DFT results

At the DFT-r2SCAN level, TiCo5Bi (P-3) shows a volume of 14.4 Å³/atom.
According to DFT-r2SCAN, cubic V4Ni2C (Fd-3m) has a volume of 11.5 Å³/atom.
At the DFT-r2SCAN level, rhombohedral Cu6In (R-3) shows a volume of 12.8 Å³/atom.
At the DFT-r2SCAN level, cubic Ti3MnFe2N (Fd-3m) shows a volume of 12.3 Å³/atom.
At the DFT-r2SCAN level, monoclinic Si3O4 (P2) shows a volume of 14.1 Å³/atom.
According to DFT-r2SCAN, CaNiAu5As3 (Pm) has a volume of 18.6 Å³/atom.
At the DFT-r2SCAN level, Mg3MoN4 (P63mc) shows a volume of 12.8 Å³/atom.
At the r²SCAN+U level, MnFeIn2O6 (Pmmn) shows a volume of 11.7 Å³/atom.
Experimentally, Fe3O4 (Fd-3m) has a volume of 10.58 Å³/atom (diffraction). At the r²SCAN+U level, tetragonal iron(II,III) oxide (Fe3O4) (P41) shows a volume of 10.7 Å³/atom.
At the r²SCAN+rVV10 level, Sc2Ag3Sb3 (Cmcm) shows a volume of 22.3 Å³/atom.
In the lab, Cu2CoGeS4 (I-42m) shows a volume of 18.35 Å³/atom (diffraction). At the DFT-r2SCAN level, stannite-type copper cobalt germanium sulfide shows a volume of 18.1 Å³/atom.
At the DFT-r2SCAN level, cubic Mn2AgAl (Fm-3m) shows a volume of 15.9 Å³/atom.
According to r²SCAN+rVV10, Zn6TeSe4O5(TeO3) (P21) (no spin) has a volume of 17.9 Å³/atom.
According to DFT-r2SCAN, monoclinic gadolinium monoxide (GdO) (P21/m) has a volume of 22.1 Å³/atom.
At the DFT-HSE06 level, Ga2RuO6 (Pbcn) shows a volume of 10.0 Å³/atom.
At the DFT-r2SCAN level, trigonal SrGa2GeN4 (P31) shows a volume of 12.8 Å³/atom.
At the r²SCAN+rVV10 level, MoGe3P5 (P23) shows a volume of 16.7 Å³/atom.
According to DFT-r2SCAN, orthorhombic La3Ga2P (Cmmm) has a volume of 28.8 Å³/atom.
At the r²SCAN+rVV10 level, Ga2Se (P-3m1) shows a volume of 22.8 Å³/atom.
According to DFT-r2SCAN, orthorhombic PtGe3 (Cmce) has a volume of 17.5 Å³/atom.
At the r²SCAN+rVV10 level, rhombohedral Li3Al3H4 (R-3m) (nonmagnetic calculation) shows a volume of 10.3 Å³/atom.
According to r²SCAN+U, rhombohedral Zn5Fe2O8 (R3m) has a volume of 11.5 Å³/atom.
At the DFT-r2SCAN level, orthorhombic CrFe3Ru4 (Pmm2) (nonmagnetic calculation) shows a volume of 11.9 Å³/atom.
According to DFT-r2SCAN, orthorhombic SnSi5 (Imm2) has a volume of 22.2 Å³/atom.